Crystal  Space group  Case  Theory  Result  measured
LiBaLaCl6  #143  -  DFT-r2SCAN  ε∞ (r2SCAN) 3.36  -
LiSbTe2  #166  temperature: 600, doping: 19  a constant relaxation time in r2SCAN  thermopower at n = 10¹⁹ cm⁻³ and T = 600 K within the constant scattering time approximation -469 μV/K; CRTA Seebeck coefficient α at nh = 10¹⁹ cm⁻³ and T = 600 K 462 μV/K  -
ZnBr3Cl  #15  -  r2SCAN+rVV10  static dielectric constant ε0 8  -
Pb2GeS4  P21  -  r2SCAN+rVV10  lowest zone-center optical phonon frequency 33 1/cm; frequency of the highest optical mode at the Γ point (LO–TO splitting included) 417 1/cm  -
RbVTeO6  #76  -  DFT-r2SCAN  cell volume per atom 14 Å^3/atom  -
Cu2P  Fm-3m  -  DFT-PBEsol  PBEsol orientation-averaged coefficient of linear thermal expansion α at 300 K in the full quasiharmonic approximation 16.4 10⁻⁶/K; degree of compensation of positive thermal expansion by NTE modes at T = 300 K, calculated with PBEsol 0.0 %  -
Li3BiZn2O6  C2/m  -  DFT-HSE06  ΔEf -1.5 eV atom⁻¹  -
HBO2  R3  -  r2SCAN+rVV10  cell volume per atom 7 Å^3/atom  HBO2 (P21/c): volume 8.79 Å³/atom (183 K, diffraction)